First-principles data

Q: What does PBEsol give for Nb$_{3}$Bi$_{4}$LiO$_{14}$ (C2/c)?
A: The volume is 13.4 Å³ per atom.
Experiment gives it a volume of 13.56 Å³/atom (293 K, diffraction).

Q: What does r2SCAN give for Zr$_{5}$Hf$_{2}$C$_{3}$N$_{4}$ (R3m)?
A: The volume is 12.3 Å³ per atom.

Q: What does AM05 give for Hf4MnCu (P4/mmm)?
A: The magnetization M is 0.08 μB per atom.

Task: estimate the r2SCAN result for FeCo$_{2}$Si (Pm$\bar{3}$m).
Answer: magnetization M 1.41 μB per atom
Experiment gives FeCo2Si (full Heusler, Fm-3m) a saturation moment per atom of 1.48 μB.

Task: estimate the HSE06 result for InGa4P2As3 (Imm2).
Answer: calculated energy band gap 1.43 eV

Task: estimate the SCAN result for Sr3HfGeO7 (I4mm) (remark: doubtful: it includes the strain energy of another functional's geometry).
Answer: enthalpy of formation -3.12 eV atom⁻¹

Task: estimate the r2SCAN result for 2H-NiSrO$_{3}$ (at 6 GPa).
Answer: E$_{onset}$ (α = 10 μm⁻¹) 2.151 eV, reflectivity at 589 nm 35.51 %, refractive index n (λ = 589 nm) 3.921, k at 589 nm 0.323, refractive index n (λ = 193 nm) 1.498 and k at 193 nm 0.862

Task: estimate the HSE06 result for Fe4CoPd2Ni (I4/mmm) (+2.4% biaxial strain in the (001) plane, other dimensions held).
Answer: magnetization M 2.00 μB per atom

Task: estimate the r2SCAN result for CoFeLa$_{2}$O$_{6}$ (R$\bar{3}$) (-1.5% uniaxial strain along [0001]).
Answer: maximum local spin moment 3.929 μ_B, energy relative to the unstrained structure 2.174 meV/atom and σ (uniaxial, tension positive) -3.881 GPa

Q: What does MACE-MPA-0 (machine-learned potential) give for ScFeBi$_{2}$O$_{6}$ (P4/mmm)?
A: The volume is 12.8 Å³ per atom.

Q: What does HSE06+D3(BJ) give for CdTe (Pnma)?
A: The calculated minimum direct band gap is 1.766 eV.
As measured, CdTe (sphalerite, F-43m) has a band gap of 1.5 eV (at Γ).

Q: What does PET-MAD-S 1.6 (machine-learned potential) give for CuGaSTe (Cc)?
A: The enthalpy of formation is -0.51 eV atom⁻¹.

Task: estimate the HSEsol result for Y2Co5P2 (P4/mmm).
Answer: calculated energy band gap 0.00 eV

Q: What does PBEsol give for WSr$_{3}$S$_{6}$ (C2/m)?
A: The enthalpy of formation is -1.32 eV atom⁻¹.

Q: What does MACE-MPA-0 (machine-learned potential) give for BaAsO$_{3}$ (Fm$\bar{3}$m)?
A: The shear modulus (VRH average) is 63.10 GPa, the isotropic Young's modulus in the Voigt–Reuss–Hill (VRH) scheme is 164.8 GPa, the Poisson's ratio ν$_{H}$ in the Hill approximation is 0.306, the longitudinal wave velocity of the polycrystalline aggregate is 5.991 km/s, the transverse wave speed c$_{T}$ in a polycrystalline solid is 3.167 km/s and the elastic-constant Debye temperature T$_{D}$ is 440.1 K.

Task: estimate the PBEsol result for Co$_{2}$B (I4/mcm) (at 2.5 GPa).
Answer: volume 8.3 Å³ per atom
In experiments on Co2B (I4/mcm) at ambient pressure, the volume is 8.85 Å³/atom (diffraction).

Task: estimate the SevenNet-l3i5 (machine-learned potential) result for Al$_{2}$Ca$_{3}$S$_{5}$Se (R3).
Answer: frequency of the lowest Γ-point optical mode (negative values denote imaginary frequencies) 42.79 cm⁻¹

Q: What does HSE06 give for PbCd2ZnSe4 (Cm)?
A: The shortest Se nearest-neighbour distance is 2.454 Å and the distance from selenium to the furthest atom in its first coordination sphere is 2.854 Å.

Q: What does HSE06 give for MgInSnSb (P4mm) (on the lattice of MgInSnBi)?
A: The calculated energy band gap is 0.00 eV.

Task: estimate the HSE06 result for AcKCl$_{4}$ (P4/mmm).
Answer: cell parameter a 4.992 Å, c 7.458 Å, theoretical density 3.644 g/cm^3 and mean NN distance 3.050 Å

Q: What does HSE06 give for MoVHf$_{2}$N$_{2}$ (Amm2)?
A: The enthalpy of formation is -0.93 eV atom⁻¹.

Q: What does MACE-MPA-0 (machine-learned potential) give for ReW$_{5}$Ta (Fmm2)?
A: The enthalpy of formation is 0.00 eV atom⁻¹.

Q: What does HSE06 give for Ag$_{2}$Rh$_{2}$Ca$_{3}$SrN$_{2}$ (Fmmm)?
A: The calculated energy band gap is 0.00 eV.

Q: What does rev-vdW-DF2 give for VW$_{3}$Se$_{8}$ (P$\bar{6}$m2) (-0.8% biaxial strain in the (10-10) plane)?
A: The c is 25.84 Å, the theoretical density is 8.404 g/cm^3, the mean NN distance is 2.527 Å, the shortest V nearest-neighbour distance is 2.484 Å, the distance from vanadium to the furthest atom in its first coordination sphere is 2.490 Å and the lattice strain perpendicular to the (10$\bar{1}$0) planes is 0.252 %.

Q: What does HSE06 give for Al$_{2}$NbZr$_{3}$C$_{2}$ (P3m1) (on the lattice of Zr3NbIn2C2)?
A: The calculated energy band gap is 0.00 eV.

Task: estimate the HSE06 result for MnNF (Pmn2$_{1}$) (at 8 GPa).
Answer: magnetization M 0.00 μB per atom

Q: What does PBEsol give for In$_{2}$Ga$_{2}$As$_{3}$Sb (P3m1)?
A: The enthalpy of formation is -0.17 eV atom⁻¹.

Task: estimate the r2SCAN+D3(BJ)-ATM result for trigonal VWS₃Se (P3m1).
Answer: density of states N(E) averaged over approximately E$_{F}$ ± 0.4 eV 0.188 states/eV per atom, degree of spin polarisation around E$_{F}$ -42.45 % and maximum local spin moment 0.972 μ_B

Task: estimate the HSE06 result for RhYC (P4$_{2}$/mmc) (on the lattice of YCoC).
Answer: calculated energy band gap 0.00 eV

Q: What does HSE06 give for NiPt$_{4}$Fe$_{5}$ (P4/mmm)?
A: The magnetization M is 1.92 μB per atom.

Q: What does sX-LDA give for Pb$_{3}$Ge$_{5}$Se$_{2}$Te$_{6}$ (Cm) (+1% uniaxial strain along [100])?
A: The calculated energy band gap is 0.57 eV.

Q: What does HSE06 give for CaRb$_{2}$Br$_{4}$ (I4/mmm)?
A: The cell parameter a is 5.674 Å, the c is 17.41 Å, the theoretical density is 3.144 g/cm^3 and the mean NN distance is 3.002 Å.